When Cs2 Cu2 H6 Sr1 in R-3m, #166 is calculated with r2SCAN shifted to the HSE06 gap, the refractive index at long wavelengths is 1.89, the electronic permittivity is 3.59, the refractive index at 589 nm is 1.99, the birefringence at long wavelengths is 0.040, the birefringence at 589 nm is 0.031 and the Abbe number is 11.
We ran r2SCAN+rVV10 shifted to the HSE06 gap on Au2 F11 H1 Mg1 in P21/c, #14 and found that its refractive index at long wavelengths is 1.65, its electronic permittivity is 2.73, its refractive index at 589 nm is 1.69, its birefringence at long wavelengths is 0.045, its birefringence at 589 nm is 0.045 and its Abbe number is 26.
We ran r2SCAN+U shifted to the HSE06 gap on O6 Ta3 Ti1 in R-3, #148 and found that its refractive index at long wavelengths is 3.02, its electronic permittivity is 9.12, its refractive index at 589 nm is 3.10, its birefringence at long wavelengths is 0.243, its birefringence at 589 nm is 0.323 and its onset of direct absorption at 1 per μm is 1.36 eV.
When CuGaTe4Cl4 in P21/c is calculated with r2SCAN+rVV10 shifted to the HSE06 gap, the refractive index at long wavelengths is 2.71, the electronic permittivity is 7.36, the refractive index at 589 nm is 3.15, the birefringence at long wavelengths is 0.722, the birefringence at 589 nm is 1.332 and the onset of direct absorption at 1 per μm is 1.78 eV.
When Ag1 Br6 Er1 Fr2 in Fm-3m, #225 is calculated with r2SCAN+rVV10 shifted to the HSE06 gap (remark: 4f levels left out), the refractive index at long wavelengths is 1.88, the electronic permittivity is 3.53, the refractive index at 589 nm is 1.92, the Abbe number is 29, the onset of direct absorption at 1 per μm is 4.93 eV and the calculated onset above band gap is 0.47 eV.
When F11 Na1 V1 Zr2 in C2/m, #12 is calculated with r2SCAN+U shifted to the HSE06 gap, the refractive index at long wavelengths is 1.52, the electronic permittivity is 2.31, the refractive index at 589 nm is 1.55, the birefringence at long wavelengths is 0.068, the birefringence at 589 nm is 0.097 and the Abbe number is 18.
When Ce1 La3 Rb4 Se8 in R-3m, #166 is calculated with r2SCAN+rVV10 shifted to the HSE06 gap, the refractive index at long wavelengths is 2.06, the electronic permittivity is 4.24, the refractive index at 589 nm is 2.13, the birefringence at long wavelengths is 0.093, the birefringence at 589 nm is 0.108 and the Abbe number is 22.
When Al1 Li1 Na2 P2 in Cmce, #64 is calculated with r2SCAN shifted to the HSE06 gap, the refractive index at long wavelengths is 2.54, the electronic permittivity is 6.45, the refractive index at 589 nm is 2.76, the birefringence at long wavelengths is 0.077, the birefringence at 589 nm is 0.108 and the onset of direct absorption at 1 per μm is 2.84 eV.
When Cs2NaCmF6 in Fm-3m, #225 is calculated with r2SCAN shifted to the HSE06 gap, the refractive index at long wavelengths is 1.52, the electronic permittivity is 2.31, the refractive index at 589 nm is 1.53, the Abbe number is 81, the onset of direct absorption at 1 per μm is 7.76 eV and the calculated onset above band gap is 1.26 eV.
We ran r2SCAN shifted to the HSE06 gap on Cs1 Li1 Mo1 O4 in P63, #173 and found that its refractive index at long wavelengths is 1.74, its electronic permittivity is 3.04, its refractive index at 589 nm is 1.77, its birefringence at long wavelengths is 0.002, its birefringence at 589 nm is 0.002 and its Abbe number is 35. In the lab, Cs1 Li1 Mo1 O4 (F-43m) shows an electronic permittivity of 2.47 (from refractive indices by prism coupling, on a single crystal).
We ran r2SCAN+rVV10 shifted to the HSE06 gap on Cl3 Ga1 K1 in P21/c, #14 and found that its refractive index at long wavelengths is 1.70, its electronic permittivity is 2.89, its refractive index at 589 nm is 1.73, its birefringence at long wavelengths is 0.006, its birefringence at 589 nm is 0.005 and its Abbe number is 33.
When In1 O6 Sb1 Zn2 in C2/c, #15 is calculated with r2SCAN shifted to the HSE06 gap, the refractive index at long wavelengths is 1.88, the electronic permittivity is 3.52, the refractive index at 589 nm is 1.93, the birefringence at long wavelengths is 0.018, the birefringence at 589 nm is 0.017 and the Abbe number is 20.
We ran r2SCAN+rVV10 shifted to the HSE06 gap on Ca2 I2 Po1 in P-3m1, #164 and found that its refractive index at long wavelengths is 2.19, its electronic permittivity is 4.79, its refractive index at 589 nm is 2.31, its birefringence at long wavelengths is 0.036, its birefringence at 589 nm is 0.058 and its Abbe number is 12.
When B1 YN is calculated with r2SCAN shifted to the HSE06 gap, the refractive index at long wavelengths is 2.87, the electronic permittivity is 8.24, the refractive index at 589 nm is 3.07, the onset of direct absorption at 1 per μm is 1.56 eV, the calculated onset above band gap is 0.46 eV and the onset of direct absorption at 10 per μm is 1.69 eV.
We ran r2SCAN+rVV10 shifted to the HSE06 gap on Br8 Cs3 Na1 Rb4 in R-3m, #166 and found that its refractive index at long wavelengths is 1.62, its electronic permittivity is 2.62, its refractive index at 589 nm is 1.64, its birefringence at long wavelengths is 0.000, its birefringence at 589 nm is 0.000 and its Abbe number is 37.
When Fe1 Li1 Nb1 Si1 in F-43m, #216 is calculated with r2SCAN shifted to the HSE06 gap, the refractive index at long wavelengths is 4.56, the electronic permittivity is 20.8, the refractive index at 589 nm is 6.32, the onset of direct absorption at 1 per μm is 1.93 eV, the calculated onset above band gap is 0.86 eV and the onset of direct absorption at 10 per μm is 2.29 eV.